{"formula": "NaLiFe2F6", "sg": "Pc", "xc": "DFT-r2SCAN", "largest atomic moment [μB]": 3.41, "magnetisation [T]": 0.00, "lead of parallel spins over the best other order [meV per magnetic atom]": -31}
{"formula": "KMnAlO4", "sg": "No. 10", "xc": "r2SCAN+U", "largest atomic moment [μB]": 2.66, "magnetisation [T]": 0.00, "lead of parallel spins over the best other order [meV per magnetic atom]": -3}
{"formula": "Gd2SnGe2", "sg": "No. 127", "xc": "DFT-r2SCAN", "largest atomic moment [μB]": 7.15, "magnetisation [T]": 0.00, "size of the spin polarisation at Fermi level [%]": 0.0, "lead of parallel spins over the best other order [meV per magnetic atom]": -35.5}
{"formula": "LaYCoN3", "sg": "No. 44", "xc": "DFT-r2SCAN", "largest atomic moment [μB]": 1.45, "magnetisation [T]": 0.29, "size of the spin polarisation at Fermi level [%]": 73, "lead of parallel spins over the best other order [meV per magnetic atom]": 5}
{"formula": "CsW2O6", "sg": "No. 227", "xc": "DFT-PBEsol", "largest atomic moment [μB]": 0.20, "magnetisation [T]": 0.08, "size of the spin polarisation at Fermi level [%]": 91, "lead of parallel spins over the best other order [meV per magnetic atom]": 20}
{"formula": "Na2CuFeO4", "sg": "No. 82", "xc": "r2SCAN+U", "largest atomic moment [μB]": 3.69, "magnetisation [T]": 0.00, "lead of parallel spins over the best other order [meV per magnetic atom]": -42}
{"formula": "Ti2Fe3Si", "sg": "No. 166", "xc": "DFT-r2SCAN", "largest atomic moment [μB]": 2.16, "magnetisation [T]": 0.61, "size of the spin polarisation at Fermi level [%]": 39}
{"formula": "CaUO3", "sg": "No. 62", "xc": "r2SCAN+rVV10", "largest atomic moment [μB]": 1.64, "magnetisation [T]": 0.32, "lead of parallel spins over the best other order [meV per magnetic atom]": 3}
{"formula": "RbMnClF4", "sg": "No. 123", "xc": "r2SCAN+U", "largest atomic moment [μB]": 2.49, "magnetisation [T]": 0.00, "lead of parallel spins over the best other order [meV per magnetic atom]": -8}
{"formula": "UHfN2", "sg": "No. 166", "xc": "DFT-r2SCAN", "largest atomic moment [μB]": 1.63, "magnetisation [T]": 0.47, "size of the spin polarisation at Fermi level [%]": 8, "lead of parallel spins over the best other order [meV per magnetic atom]": 4.1}
{"formula": "BaNi2(AsO4)2", "sg": "No. 148", "xc": "r2SCAN+U", "largest atomic moment [μB]": 1.71, "magnetisation [T]": 0.00, "lead of parallel spins over the best other order [meV per magnetic atom]": -3, "experiment": "ordered moment = 2 μB (for Ni, 4.2 K, neutron diffraction)"}
{"formula": "antiperovskite Mn3HgN", "sg": "Pm-3m", "xc": "DFT-r2SCAN", "largest atomic moment [μB]": 3.42, "magnetisation [T]": 0.61, "size of the spin polarisation at Fermi level [%]": 32, "lead of parallel spins over the best other order [meV per magnetic atom]": -29}
{"formula": "CuMo2Br3Cl4", "sg": "P21/m", "xc": "DFT-r2SCAN", "largest atomic moment [μB]": 1.76, "magnetisation [T]": 0.00, "lead of parallel spins over the best other order [meV per magnetic atom]": -534}
{"formula": "Sc3Hg4Si", "sg": "No. 71", "xc": "DFT-r2SCAN", "largest atomic moment [μB]": 0.20, "magnetisation [T]": 0.00, "size of the spin polarisation at Fermi level [%]": 0.0, "lead of parallel spins over the best other order [meV per magnetic atom]": -4}
{"formula": "EuH2B2O3", "sg": "No. 185", "xc": "DFT-r2SCAN", "largest atomic moment [μB]": 6.79, "magnetisation [T]": 1.13, "lead of parallel spins over the best other order [meV per magnetic atom]": 2}
{"formula": "CaVO2", "sg": "No. 166", "xc": "DFT-r2SCAN", "largest atomic moment [μB]": 2.12, "magnetisation [T]": 0.00, "lead of parallel spins over the best other order [meV per magnetic atom]": -176}
{"formula": "EuNiO3", "sg": "No. 62", "xc": "DFT-PBE", "largest atomic moment [μB]": 6.08, "magnetisation [T]": 1.18, "size of the spin polarisation at Fermi level [%]": 82}
{"formula": "VTcI6", "sg": "No. 9", "xc": "r2SCAN+rVV10", "largest atomic moment [μB]": 2.29, "magnetisation [T]": 0.00, "lead of parallel spins over the best other order [meV per magnetic atom]": -125}
{"formula": "Cu2Mg2O5", "sg": "No. 2", "xc": "r2SCAN+rVV10", "largest atomic moment [μB]": 1.01, "magnetisation [T]": 0.00, "lead of parallel spins over the best other order [meV per magnetic atom]": -8}
{"formula": "rutile palladium(II) fluoride", "xc": "DFT-PBE", "largest atomic moment [μB]": 1.11, "magnetisation [T]": 0.00, "lead of parallel spins over the best other order [meV per magnetic atom]": -141.8}
{"formula": "NaMoO3", "sg": "No. 2", "xc": "r2SCAN+U", "largest atomic moment [μB]": 0.62, "magnetisation [T]": 0.00, "size of the spin polarisation at Fermi level [%]": 0.0}
{"formula": "VAu3", "sg": "No. 123", "xc": "DFT (LDA)", "largest atomic moment [μB]": 0.93, "magnetisation [T]": 0.00, "size of the spin polarisation at Fermi level [%]": 0.0, "lead of parallel spins over the best other order [meV per magnetic atom]": -11}
{"formula": "TlMoCl4", "sg": "No. 63", "xc": "r2SCAN+U+rVV10", "largest atomic moment [μB]": 2.09, "magnetisation [T]": 0.00, "lead of parallel spins over the best other order [meV per magnetic atom]": -34}
{"formula": "MnThI6", "sg": "P-31m", "xc": "r2SCAN+U+rVV10", "largest atomic moment [μB]": 4.62, "magnetisation [T]": 0.00, "lead of parallel spins over the best other order [meV per magnetic atom]": -1}